- actinium ruthenium cobalt oxide (AcRuCoO6) (space group P312), -2% (10-10) biaxial strain: PET-OMat-S (machine-learned potential) atomic volume 13 A^3/atom
- LiIn5S4Se4 (space group P-42m), -1% uniaxial strain along [110]: GW (G₀W₀@HSE06) calculated bandgap 2.5 eV
- manganese tin nitride (Mn3SnN) (space group Cmcm): DFT-HSE06 (remark: doubtful: it relaxed to a cell whose proportions differ from the given one's by over 8%) D(E) averaged from about 0.2 eV below to about 0.2 eV above E_F 0.200 states/eV per atom, spin polarization near E_F 59.18 %, largest local magnetic moment (spin contribution) 4.153 μ_B; vs expt.: Mn3SnN (Pm-3m): ordered moment = 2.5 μB (powder, for Mn, 250 K, neutron diffraction)
- Ga2CuPS2 (space group I-4m2): PET-MAD-S 1.6 (machine-learned potential) shear modulus (VRH average) 37.86 GPa, Young's modulus E in the Hill approximation 97.54 GPa, elastic modulus C11 138.8 GPa, elastic modulus C12 32.59 GPa, elastic modulus C13 60.18 GPa, elastic modulus C33 107.5 GPa
- ZrCuAl (space group Imma): PBEsol+SOC (remark: doubtful: a missing or small moment may come from starting with too little spin, or none) magnetic moment 0.0 μ_B/atom
- AlGa6N3As4 (space group R3m), in the Ga6AlN3P4 lattice: DFT-r2SCAN D(E) averaged from about 0.4 eV below to about 0.4 eV above E_F 0.065 states/eV per atom
- Ni5GaAs (space group P4/mmm): DFT-PBEsol bulk modulus B 195 GPa
- ordered Si0.125Ge0.875 (space group P-4m2): PET-OMat-S (machine-learned potential) atomic volume 23 A^3/atom
- NiAl5 intermetallic (space group P-3m1): PBEsol+DMFT calculated bandgap 0.0 eV
- ordered Cd0.5Zn0.5Se0.875Te0.125 (space group P3m1): DFT-HSE06 calculated bandgap 0.8 eV
- cobalt aluminum silicide (Co5Al4Si) (space group P4/mmm): PET-OMat-S (machine-learned potential) elastic modulus C44 129.8 GPa, Voigt-Reuss-Hill Poisson ratio ν_VRH 0.293, longitudinal wave speed c_L in a polycrystal 6.894 km/s, transverse acoustic velocity v_T in polycrystalline form 3.730 km/s, θ_D from elastic constants 550.4 K
- MnLaSiN (space group P4/nmm), (110)-layered antiferromagnetic order: DFT-HSE06 calculated bandgap 0.0 eV
- magnesium cadmium zinc telluride (MgCd2Zn3Te6) (space group Cm), -2.25% (010) biaxial strain, out-of-plane dimension fixed: DFT-PBEsol hole effective mass (harmonic mean over directions) 0.225 m_e, strain energy 11.07 meV atom⁻¹, avg. in-plane stress (+ = tension) -2.538 GPa
- ordered Sr0.75Ca0.25O3 (space group C2): DFT-PBEsol conduction-band effective mass 1.39 m_e
- Hf2Zr5C3N4 (space group R3m), at 8 GPa: DFT-r2SCAN atomic volume 12 A^3/atom
- zirconium tungsten titanium telluride (Zr2WTiTe8) (space group C2/m), -4.5% (100) biaxial strain, out-of-plane dimension fixed: DFT (LDA) calculated bandgap 0.0 eV